C7H13Cl2N (P212121): theory against experiment

Volume. Calculations give 8.741 Å³/atom with PBEsol+D3, 8.838 Å³/atom with PET-OMAD-S+D3(BJ) (machine-learned potential), 9.302 Å³/atom with HSE06+D3(BJ), 9.131 Å³/atom with rVV10, 9.303 Å³/atom with r2SCAN+D3(BJ)-ATM and 9.181 Å³/atom with r2SCAN+D3(BJ). Experiment gives 9.96 Å³/atom (293 K, diffraction).